{"formula": "half-Heusler NbRuSb", "sg": "F-43m", "case": "at 600 K", "xc": "r²SCAN", "κ_ph [W m-1 K-1]": 11, "κ_lat without phonon-isotope scattering [W m-1 K-1]": 11, "lattice thermal conductivity κ_L for 100 nm grains [W m-1 K-1]": 7.7, "phononic thermal diffusivity [mm²/s]": 5.4, "ρc_v [MJ/(m³ K)]": 2.09, "anharmonic linewidth/frequency (heat-capacity-weighted, %)": 0.75}
{"formula": "CeSI", "sg": "Pbca", "case": "at 600 K", "xc": "r2SCAN+rVV10", "κ_ph [W m-1 K-1]": 0.73, "κ_lat without phonon-isotope scattering [W m-1 K-1]": 0.74, "lattice thermal conductivity κ_L for 100 nm grains [W m-1 K-1]": 0.66, "phononic thermal diffusivity [mm²/s]": 0.56, "ρc_v [MJ/(m³ K)]": 1.32, "anharmonic linewidth/frequency (heat-capacity-weighted, %)": 4.9}
{"formula": "tetragonal P₂S₈SrU", "sg": "P4₂/mbc", "case": "at 600 K", "xc": "r2SCAN+rVV10", "κ_ph [W m-1 K-1]": 0.89, "κ_lat without phonon-isotope scattering [W m-1 K-1]": 0.90, "lattice thermal conductivity κ_L for 100 nm grains [W m-1 K-1]": 0.68, "phononic thermal diffusivity [mm²/s]": 0.54, "ρc_v [MJ/(m³ K)]": 1.64, "anharmonic linewidth/frequency (heat-capacity-weighted, %)": 4.8}
{"formula": "orthorhombic CrS₃Sm", "sg": "Pnma", "case": "at 300 K", "xc": "r²SCAN", "κ_L along a [W m-1 K-1]": 2.8, "lattice contribution to the b-axis thermal conductivity [W m-1 K-1]": 7.1, "κ_L along c [W m-1 K-1]": 3.4}
{"formula": "half-Heusler ErNiSb", "sg": "F-43m", "case": "at 600 K", "xc": "r²SCAN", "κ_ph [W m-1 K-1]": 4.9, "κ_lat without phonon-isotope scattering [W m-1 K-1]": 5.0, "lattice thermal conductivity κ_L for 100 nm grains [W m-1 K-1]": 3.8, "phononic thermal diffusivity [mm²/s]": 2.4, "ρc_v [MJ/(m³ K)]": 2.00, "anharmonic linewidth/frequency (heat-capacity-weighted, %)": 2.2}
{"formula": "orthorhombic CaO₈TeZr₂", "sg": "Cmmm", "case": "at 300 K", "xc": "r²SCAN", "κ_ph [W m-1 K-1]": 10, "κ_lat without phonon-isotope scattering [W m-1 K-1]": 11, "lattice thermal conductivity κ_L for 100 nm grains [W m-1 K-1]": 6.8, "phononic thermal diffusivity [mm²/s]": 4.3, "ρc_v [MJ/(m³ K)]": 2.44, "anharmonic linewidth/frequency (heat-capacity-weighted, %)": 2.8}
{"formula": "monoclinic BaCaO₉P₂V", "sg": "P2₁/c", "case": "at 300 K", "xc": "r2SCAN+U", "κ_L along a [W m-1 K-1]": 1.3, "lattice contribution to the b-axis thermal conductivity [W m-1 K-1]": 1.3, "κ_L along c [W m-1 K-1]": 1.3}
{"formula": "half-Heusler CoSbZr", "case": "at 300 K", "xc": "r²SCAN", "κ_ph [W m-1 K-1]": 26, "κ_lat without phonon-isotope scattering [W m-1 K-1]": 27, "lattice thermal conductivity κ_L for 100 nm grains [W m-1 K-1]": 17, "phononic thermal diffusivity [mm²/s]": 12, "ρc_v [MJ/(m³ K)]": 2.08, "anharmonic linewidth/frequency (heat-capacity-weighted, %)": 0.44, "lab value": "thermal conductivity 22 W/(m K) (polycrystal, 300 K, measured total)"}
{"formula": "D024 Pd₃Ti", "case": "at 600 K", "xc": "r²SCAN", "remark": "metallic, and in good metals electrons carry most of the heat; by r2SCAN, their part is 20 W/(m K) at 300 K; the lattice part leaves out scattering by electrons, so may be too high", "κ_L along a [W m-1 K-1]": 2.2, "lattice contribution to the b-axis thermal conductivity [W m-1 K-1]": 2.2, "κ_L along c [W m-1 K-1]": 2.0}
{"formula": "rhombohedral SeTeZn₂", "sg": "R3m", "case": "at 300 K", "xc": "r2SCAN+rVV10", "κ_L along a [W m-1 K-1]": 12, "lattice contribution to the b-axis thermal conductivity [W m-1 K-1]": 12, "κ_L along c [W m-1 K-1]": 12}
{"formula": "orthorhombic gallium antimonate", "sg": "Cmmm", "case": "at 600 K", "xc": "r²SCAN", "κ_L along a [W m-1 K-1]": 16, "lattice contribution to the b-axis thermal conductivity [W m-1 K-1]": 8.4, "κ_L along c [W m-1 K-1]": 19}
{"formula": "triclinic GaMn₂O₆Zn", "sg": "P1", "case": "at 300 K", "xc": "r2SCAN+U", "κ_L along a [W m-1 K-1]": 9.3, "lattice contribution to the b-axis thermal conductivity [W m-1 K-1]": 9.6, "κ_L along c [W m-1 K-1]": 8.6}
{"formula": "rhombohedral AsO₃Y", "sg": "R3m", "case": "at 300 K", "xc": "r²SCAN", "κ_ph [W m-1 K-1]": 7.9, "κ_lat without phonon-isotope scattering [W m-1 K-1]": 7.9, "lattice thermal conductivity κ_L for 100 nm grains [W m-1 K-1]": 4.5, "phononic thermal diffusivity [mm²/s]": 4.2, "ρc_v [MJ/(m³ K)]": 1.87, "anharmonic linewidth/frequency (heat-capacity-weighted, %)": 2.2}
{"formula": "orthorhombic scandium(III) telluride", "sg": "Fddd", "case": "at 600 K", "xc": "r2SCAN+rVV10", "κ_L along a [W m-1 K-1]": 1.7, "lattice contribution to the b-axis thermal conductivity [W m-1 K-1]": 1.9, "κ_L along c [W m-1 K-1]": 1.8}
{"formula": "cubic Mg₄SSe₃", "sg": "Pm3̄m", "case": "at 300 K", "xc": "r²SCAN", "κ_ph [W m-1 K-1]": 8.3, "κ_lat without phonon-isotope scattering [W m-1 K-1]": 8.4, "lattice thermal conductivity κ_L for 100 nm grains [W m-1 K-1]": 3.1, "phononic thermal diffusivity [mm²/s]": 4.2, "ρc_v [MJ/(m³ K)]": 1.96, "anharmonic linewidth/frequency (heat-capacity-weighted, %)": 6.3}
{"formula": "hexagonal BBa₃O₃P", "sg": "P6₃/mmc", "case": "at 300 K", "xc": "r²SCAN", "κ_ph [W m-1 K-1]": 1.7, "κ_lat without phonon-isotope scattering [W m-1 K-1]": 1.8, "lattice thermal conductivity κ_L for 100 nm grains [W m-1 K-1]": 1.2, "phononic thermal diffusivity [mm²/s]": 1.2, "ρc_v [MJ/(m³ K)]": 1.47, "anharmonic linewidth/frequency (heat-capacity-weighted, %)": 4.1}
{"formula": "hexagonal MoSe₂Te₆W₃", "sg": "P6̄m2", "case": "at 600 K", "xc": "r2SCAN+rVV10", "κ_ph [W m-1 K-1]": 11, "κ_lat without phonon-isotope scattering [W m-1 K-1]": 11, "lattice thermal conductivity κ_L for 100 nm grains [W m-1 K-1]": 6.1, "phononic thermal diffusivity [mm²/s]": 6.4, "ρc_v [MJ/(m³ K)]": 1.68, "anharmonic linewidth/frequency (heat-capacity-weighted, %)": 0.75}
{"formula": "orthorhombic CuGaSSe", "sg": "I2₁2₁2₁", "case": "at 300 K", "xc": "r²SCAN", "κ_L along a [W m-1 K-1]": 6.8, "lattice contribution to the b-axis thermal conductivity [W m-1 K-1]": 7.2, "κ_L along c [W m-1 K-1]": 7.1}
{"formula": "monoclinic Cl₆CrIn", "sg": "C2", "case": "at 600 K", "xc": "r2SCAN+U+rVV10", "κ_ph [W m-1 K-1]": 1.5, "κ_lat without phonon-isotope scattering [W m-1 K-1]": 1.5, "lattice thermal conductivity κ_L for 100 nm grains [W m-1 K-1]": 1.2, "phononic thermal diffusivity [mm²/s]": 0.92, "ρc_v [MJ/(m³ K)]": 1.67, "anharmonic linewidth/frequency (heat-capacity-weighted, %)": 3.7}
{"formula": "monoclinic K₄Na₂O₆Te", "sg": "P2₁/c", "case": "at 300 K", "xc": "r²SCAN", "κ_ph [W m-1 K-1]": 1.4, "κ_lat without phonon-isotope scattering [W m-1 K-1]": 1.4, "lattice thermal conductivity κ_L for 100 nm grains [W m-1 K-1]": 1.3, "phononic thermal diffusivity [mm²/s]": 0.64, "ρc_v [MJ/(m³ K)]": 2.27, "anharmonic linewidth/frequency (heat-capacity-weighted, %)": 4.2}
{"formula": "monoclinic zinc arsenate", "sg": "P2₁/c", "case": "at 300 K", "xc": "r²SCAN", "κ_L along a [W m-1 K-1]": 1.5, "lattice contribution to the b-axis thermal conductivity [W m-1 K-1]": 1.0, "κ_L along c [W m-1 K-1]": 1.3}
{"formula": "orthorhombic GeN₄SnZn₂", "sg": "Pmn2₁", "case": "at 600 K", "xc": "r²SCAN", "κ_ph [W m-1 K-1]": 19, "κ_lat without phonon-isotope scattering [W m-1 K-1]": 20, "lattice thermal conductivity κ_L for 100 nm grains [W m-1 K-1]": 8.7, "phononic thermal diffusivity [mm²/s]": 6.3, "ρc_v [MJ/(m³ K)]": 3.07, "anharmonic linewidth/frequency (heat-capacity-weighted, %)": 1.3}
{"formula": "CuGaRhO4", "sg": "P4122", "case": "at 300 K", "xc": "r²SCAN", "κ_L along a [W m-1 K-1]": 5.0, "lattice contribution to the b-axis thermal conductivity [W m-1 K-1]": 5.0, "κ_L along c [W m-1 K-1]": 4.7}
{"formula": "1T-hafnium diselenide", "sg": "P3̄m1", "case": "at 300 K", "xc": "r2SCAN+rVV10", "κ_ph [W m-1 K-1]": 8.4, "κ_lat without phonon-isotope scattering [W m-1 K-1]": 8.4, "lattice thermal conductivity κ_L for 100 nm grains [W m-1 K-1]": 4.4, "phononic thermal diffusivity [mm²/s]": 5.3, "ρc_v [MJ/(m³ K)]": 1.57, "anharmonic linewidth/frequency (heat-capacity-weighted, %)": 2.8}